With DFT-LDA, we obtain for wurtzite Ga₀.₇₅Sc₀.₂₅N doped with 16.7% B on the cation sites (stress-free, one quasi-random Ga28Sc12B8N48 cell, single domain) (remark: the same calculation in r2SCAN+rVV10 missed its lab check) a piezoelectric constant d33 of 9.8 pm/V, a piezoelectric constant d31 of -4.2 pm/V, a piezoelectric constant d15 of -3.2 pm/V and a piezoelectric constant d33,f of a clamped film (along c) of 5.75 pm/V.

Calculations on C54 RuAl₂ with RPBE//rev-vdW-DF2 (remark: on a k-mesh that can miss the band edges) yield a calculated band gap of 0.09 eV. Measurements on it find a band gap of 0.3 eV (polycrystal, 95% dense, Arrhenius fit of resistivity above 500 K).